First-principles data

formula & symmetry & system & experiment & functional & calculated band gap Eg [eV] \\
\hline
rhombohedral AlBiO3 & - & - & - & MS2 & 3.1 \\
GeHf2NbSi2 & Cmmm & - & - & HSE06 & 0.0 \\
C49 TiSi2 & Cmcm & - & band gap = 0 eV (C49, metallic, no gap) & PBEsol & 0.0 \\
Ag2AlGaTe6Zn2 & P1 & - & - & HSE06 & 1.1 \\
NiMoF6 & R-3 & - & - & HSE06 & 2.3 \\
Ni7Zn3 & C2/m & - & - & PBEsol & 0.0 \\
O6Sc2SrZr & P4/mmm & on the lattice of SrAl2ZrO6 & - & TPSS & 1.3 \\
HgSe & Pnma & - & HgSe (F-43m): band gap = 0.0 eV (zero-gap material) & rev-vdW-DF2 & 0.6 \\
CoPtSi2W2 & R-3m & - & - & HSE03 & 0.0 \\
In6GaAs2Sb5 & R3m & - & - & HSE06 & 0.0 \\
Al6PSb5 & Pmmm & at 1.5 GPa & - & LAK & 0.0 \\
Ni3P2 & P-4m2 & - & - & HSE06 & 0.0 \\
Al3Co2 & P-3m1 & -2% biaxial strain in the (11-20) plane & - & r2SCAN & 0.0 \\
AlIn3P2Sb2 & Amm2 & +2% uniaxial strain along [100] & - & PBE0 & 1.2 \\
CrRh2 & Pnma & - & - & HSE06 & 0.0 \\
cubic antiperovskite OSiSr3 & Pm-3m & - & OSiSr3 (Pnma): band gap = 0.84 eV (powder, diffuse reflectance) & WC & 0.0 \\
Pd7Rh & Fm-3m & - & - & HSE06 & 0.0 \\
LuNbO4 & I4_1/amd & - & - & DD-PBE0 & 6.4 \\
CuMn4V5 & P4/mmm & - & - & AM05 & 0.0 \\
ZnAc2O4 & I4/mmm & -1% biaxial strain in the (001) plane & - & HSE06 & 2.2 \\
Ag2HgPbS2Te2 & C2 & +1% uniaxial strain along [010] & - & PBEsol & 0.0 \\
Ge4La2LiNi & Amm2 & - & - & PBEsol & 0.0 \\
SeZn & Fm-3m & at 8 GPa & SeZn (F-43m) at ambient pressure: band gap = 2.82 eV & rSCAN & 0.0 \\
FeH6LiNa2 & Fm-3m & - & - & r2SCAN+SOC & 0.0 \\
La4Zr3ScBi2Sb2 & C2 & - & - & HSE06 & 0.0 \\
RuNi2Ga & P4/mmm & on the lattice of FeNi2Ga & - & LDA & 0.0 \\
Cd2PbSTe2 & Imm2 & - & - & DD-PBE0 & 1.6 \\
Nb2NiV & Ama2 & - & - & HSEsol+SOC & 0.0 \\
S2Se6TiZr3 & C2/m & - & - & HSE06+D3(BJ) & 0.8 \\
GeSiO4 & P-421m & - & - & GW (G₀W₀@PBE) & 5.5 \\
C8H7BrO2 & P-1 & +2% biaxial strain in the (001) plane, other dimensions held & - & HSE06+D3(BJ) & 3.5 \\
O6SrTeZr & P312 & - & - & QSGW & 6.4 \\